Sc3Ti3Ru2Al4 (I4/mmm) was studied in PBEsol (remark: without LO-TO splitting), where its highest zone-center phonon frequency equals 358 cm⁻¹.
Experiment gives unstrained PdCoO2 (delafossite, R-3m) a highest zone-centre phonon of 730 cm⁻¹ (single crystal). delafossite PdCoO2 (R-3m) (-0.75% uniaxial strain along [1-100]) was studied in r2SCAN (remark: without LO-TO splitting), where its highest zone-center phonon frequency equals 715 cm⁻¹.
Nb4RuAlN2 (P-6m2) was studied in PET-MAD-S 1.6 (machine-learned potential) (remark: without LO-TO splitting), where its highest zone-center phonon frequency equals 497 cm⁻¹.
fluorite-type nickel disilicide was studied in optB86b-vdW (remark: without LO-TO splitting), where its highest zone-center phonon frequency equals 317 cm⁻¹.
Experimentally, unstrained C (diamond, Fd-3m) has a highest zone-centre phonon of 1332 cm⁻¹ (single crystal, Raman). Within r2SCAN, diamond (carbon) (+2.4% strain along [111], no Poisson relaxation) (remark: without LO-TO splitting) is found to have a highest zone-center phonon frequency of 1315 cm⁻¹.
Within PBEsol, IrPdGe (No. 129) (remark: without LO-TO splitting) is found to have a highest zone-center phonon frequency of 283 cm⁻¹.
Within PBEsol, ZnLiSbO$_4$ (No. 82) (remark: without LO-TO splitting) is found to have a highest zone-center phonon frequency of 718 cm⁻¹.
Within MACE-MPA-0 (machine-learned potential), Al$_2$Pd (No. 189) (remark: without LO-TO splitting) is found to have a highest zone-center phonon frequency of 359 cm⁻¹.
MgCd$_2$S$_2$Te (No. 44) was studied in HSE06 (remark: without LO-TO splitting), where its highest zone-center phonon frequency equals 338 cm⁻¹.
Within MACE-MPA-0 (machine-learned potential), SnIn (No. 123) (1 GPa) (remark: doubtful: it relaxed to a cell whose proportions differ from the given one's by over 8%; without LO-TO splitting) is found to have a highest zone-center phonon frequency of 108 cm⁻¹.
YLaSeTe (No. 160) was studied in HSE06 (remark: without LO-TO splitting), where its highest zone-center phonon frequency equals 202 cm⁻¹.
Cs2AuCdI (P4/nmm) (at 6 GPa) was studied in HSE06 (remark: without LO-TO splitting), where its highest zone-center phonon frequency equals 126 cm⁻¹.